Formula; Space group; Case; Method; Remark; Result; expt.
monoclinic B₂H₄O₄; P2₁/c; -; vdW-DF2; -; calculated VBM–CBM gap 4.87 eV; -
tetragonal CeRu₂Si₂; I4/mmm; -; HSE06+D3; -; spin moment per Ce atom 0.95 Bohr magnetons; -
orthorhombic Na₂S₆Sn₂Zn; Fdd2; on the r2SCAN+rVV10 structure; HLE17; -; calculated VBM–CBM gap 2.20 eV; band gap = 2.71 eV (orthorhombic)
YSi2; P6/mmm; -; revTPSS; -; "a-axis lattice constant 4.064 Å; lattice parameter c 3.920 Å"; a = 3.85, c = 4.14 Å (diffraction)
triclinic Cs₂In₂O₁₆Te₆; P-1; -; DFT-PBE; -; formation energy per atom -1.25 eV atom⁻¹; -
Cs2TeI6; Fm-3m; -; hybrid DFT (HSE06); -; formation energy per atom -0.90 eV atom⁻¹; -
defect chalcopyrite CdGa₂S₄; I-4; -; DFT-PBE; -; formation energy per atom -0.69 eV atom⁻¹; -
zinc-blende InSb; -; -; DFT (r2SCAN); -; calculated VBM–CBM gap 0.00 eV; band gap = 0.18 eV (zincblende, 298 K)
green phase BaCuO₅Tm₂; -; -; r2SCANh; 4f levels left out; calculated smallest direct gap 3.01 eV; -
YLF (F₄LiY); -; -; DFT (r2SCAN); -; bulk modulus 87 GPa; bulk modulus = 80 GPa (equation-of-state fit to experimental data)
pyrite-type NiS₂; -; -; MS2; -; "stiffness matrix element C33 195 GPa; stiffness matrix element C44 68.4 GPa; stiffness matrix element C66 68.4 GPa"; -
Heusler InMnNi₂; -; -; hybrid DFT (HSE06); -; net spin moment 1.50 μ_B/atom; saturation moment per atom = 1.11 μB (L21, spontaneous magnetisation at 4.2 or 5 K)
NaBO2; R-3c; -; PBE+D3; -; formation energy per atom -2.30 eV atom⁻¹; formation enthalpy = -977 kJ/mol (298 K)
antifluorite GeMg₂; Fm-3m; -; SCAN; -; "compressional wave velocity vp 6.27 km/s; S-wave velocity VS 3.99 km/s; θD 471 K"; Debye temperature = 488 K
honeycomb IrNa₂O₃; -; -; r2SCAN, corrected for spin-orbit coupling; -; formation energy per atom -1.40 eV atom⁻¹; -
parawollastonite-type CdO₃Si; -; -; r2SCAN+rVV10; -; crystal cohesive energy 5.34 eV atom⁻¹; -
orthorhombic La₃Ni; Pnma; -; DFT-PBE; -; V/N 30.4 A^3/atom; -
dioptase (CuSiO₃·H₂O); -; -; RPBE; -; formation energy per atom -1.40 eV atom⁻¹; formation enthalpy = -324.8 kcal/mol for CuSiO3(H2O) (dioptase)
KPb2Cl5; P21/c; on the r2SCAN+rVV10 structure; DD-RSH-CAM with spin-orbit coupling; it relaxed far from the starting structure; calculated smallest direct gap 5.12 eV; band gap = 4.79 eV (monoclinic)
hcp Y; -; -; MS2; -; "effective isotropic shear modulus μ 30.1 GPa; isotropic Young's modulus 73.1 GPa; isotropic Poisson ratio ν 0.213; stiffness matrix element C11 84.9 GPa; stiffness matrix element C12 28.7 GPa; stiffness matrix element C13 18.2 GPa"; shear modulus = 25.5 GPa (α), Young's modulus = 63.5 GPa (hexagonal), Poisson's ratio = 0.246 (hcp), C11 = 77.9 GPa (hexagonal, single crystal, 298 K, adiabatic), C12 = 29.2 GPa (295 K, measured values compiled by Hearmon), C13 = 21 GPa
triclinic KSbSe₂; P-1; -; LAK; it relaxed far from the starting structure; "a-axis lattice constant 6.584 Å; b-axis length 6.556 Å; lattice parameter c 12.529 Å; interaxial angle alpha 90.42 degrees; β 95.70 degrees; unit-cell parameter γ 90.29 degrees"; -
antifluorite Li₂Te; Fm-3m; -; PET-MAD (a learned potential that was trained on r2SCAN), at its own relaxed structure and not DFT's; -; V/N 22.8 A^3/atom; volume = 22.93 Å³/atom (diffraction)
orthorhombic CsI₃Sn; Pnma; -; HSEsol; it relaxed far from the starting structure; "a-axis lattice constant 8.764 Å; b-axis length 12.236 Å; lattice parameter c 8.427 Å"; a = 10.35, b = 4.763, c = 17.684 Å (300 K, diffraction, on the paper's own axes)
hausmannite (Mn₃O₄); -; -; HSE06+D3; D3 may have made this false; "a-axis lattice constant 5.718 Å; lattice parameter c 9.407 Å"; a = 5.76, c = 9.41 Å (hausmannite)